DFT results

According to rev-vdW-DF2, NiCdO4 (Amm2) has a DOS within ~0.2 eV of E_F of 0.509 states/eV per atom, a near-E_F spin polarization of -15.01 % and a largest on-site spin moment of 0.164 μ_B. At the PBE level, SrSnS3 (Amm2) (1.5 GPa) shows a DOS within ~0.2 eV of E_F of 0.233 states/eV per atom. According to revPBE, TaNbN2 (P-6m2) has a DOS within ~0.2 eV of E_F of 0.191 states/eV per atom and an average band velocity magnitude at E_F of 4.363 10⁵ m/s. At the LDA level, MoN (P6_3/mmc) shows a DOS within ~0.2 eV of E_F of 0.376 states/eV per atom. At the r2SCAN level, GeSSe (P3m1) shows a DOS within ~0.2 eV of E_F of 0.114 states/eV per atom. At the PBEsol level, PtNiAl3 (P3m1) (4 GPa) shows a DOS within ~0.2 eV of E_F of 0.206 states/eV per atom. At the r2SCAN level, CsCl-type ScAg shows a DOS within ~0.2 eV of E_F of 0.727 states/eV per atom, an average band velocity magnitude at E_F of 5.143 10⁵ m/s, a modulus of rigidity (Hill average) of 35.89 GPa, an aggregate Young's modulus Y (VRH) of 94.89 GPa, an elastic tensor component C11 of 120.4 GPa and an elastic tensor component C12 of 73.02 GPa. According to r2SCAN+rVV10, Ag3CdNiSe4 (P-43m) has a DOS within ~0.2 eV of E_F of 0.574 states/eV per atom, a near-E_F spin polarization of 20.12 % and a largest on-site spin moment of 0.980 μ_B. At the PBE level, Fe4CoNi3 (I4/mmm) (+3% uniaxial strain along [001]) shows a DOS within ~0.2 eV of E_F of 0.804 states/eV per atom, a near-E_F spin polarization of -44.07 % and a largest on-site spin moment of 2.674 μ_B. At the PBE+D4 level, AgZn (R-3m) shows a DOS within ~0.2 eV of E_F of 0.268 states/eV per atom and an average band velocity magnitude at E_F of 12.71 10⁵ m/s. According to r2SCAN, Cd3BiNAs2 (P-6m2) has a DOS within ~0.2 eV of E_F of 0.164 states/eV per atom. According to PBE, TaTi3Si4 (Pmmm) (-3% uniaxial strain parallel to [001]) has a DOS within ~0.2 eV of E_F of 0.601 states/eV per atom. According to LDA, B2 ScCd (Pm-3m) has a DOS within ~0.2 eV of E_F of 1.122 states/eV per atom and an average band velocity magnitude at E_F of 3.183 10⁵ m/s. According to PBEsol, Nb3Ru3SnGeSi2 (Pm) has a DOS within ~0.2 eV of E_F of 0.537 states/eV per atom. At the PBE level, YNi2B2C (I4/mmm) ((001) in-plane biaxial strain of -2%) shows a DOS within ~0.2 eV of E_F of 0.498 states/eV per atom, a strain energy per atom of 8.142 meV atom⁻¹ and an average in-plane stress (σ_xx + σ_yy)/2 (tensile > 0) of -6.404 GPa. At the PBEsol level, Hf3ZrC4 (P4/mmm) (on the lattice of Hf3TiC4) shows a DOS within ~0.2 eV of E_F of 0.140 states/eV per atom. At the LDA level, VReS4 (P-6m2) (at 6 GPa) shows a DOS within ~0.2 eV of E_F of 0.618 states/eV per atom. At the PBE level, W5Ir (Cmmm) (7.5 GPa) shows a DOS within ~0.2 eV of E_F of 0.838 states/eV per atom. According to SCAN, PdCo2IrGe2 (P-6m2) has a DOS within ~0.2 eV of E_F of 0.474 states/eV per atom, a near-E_F spin polarization of -24.28 % and a largest on-site spin moment of 1.684 μ_B. At the LDA level, Ti2ZrCN2 (I4/mmm) ((110) in-plane biaxial strain of -4.5%) shows a DOS within ~0.2 eV of E_F of 0.352 states/eV per atom. At the PBEsol level, W3Mo2 (Fmmm) ((100) in-plane biaxial strain of -3.6%) shows a DOS within ~0.2 eV of E_F of 0.532 states/eV per atom, a strain energy per atom of 78.34 meV atom⁻¹ and an average in-plane stress (σ_xx + σ_yy)/2 (tensile > 0) of -22.52 GPa. At the PBE level, SnGe9 (R3m) (uniaxial [1-100] strain of -3.6%, laterally clamped) (remark: doubtful: the k-mesh, or the interpolation on it, may be too coarse) shows a DOS within ~0.2 eV of E_F of 0.052 states/eV per atom. According to PBE, β-Co (20 GPa) has a DOS within ~0.2 eV of E_F of 1.102 states/eV per atom, an average band velocity magnitude at E_F of 3.839 10⁵ m/s, a near-E_F spin polarization of -73.57 %, a largest on-site spin moment of 1.599 μ_B, a Drude ħω_p (rms average over x, y and z) of 7.678 eV and a product of resistivity and electron mean free path, averaged over directions of 4.357 10⁻¹⁶ Ω m². As measured, Co (P63/mmc) has a product of resistivity and mean free path of 12.2 10⁻¹⁶ Ω m² (film, by Fuchs' model, Fuchs-Sondheimer fit of resistivity against thickness). As measured, Co (P63/mmc) at ambient pressure has a plasma energy of 3.97 eV (Drude fit by eye to infrared optical constants). As measured, Co (cubic close-packed (fcc), nanocrystalline, Fm-3m) has an ordered moment of 1.8 μB (film, 21.6 nm, for Co, 300 K, SQUID magnetometry). According to revTPSS, PbMnPAs (P3m1) has a DOS within ~0.2 eV of E_F of 0.724 states/eV per atom and an average band velocity magnitude at E_F of 3.772 10⁵ m/s.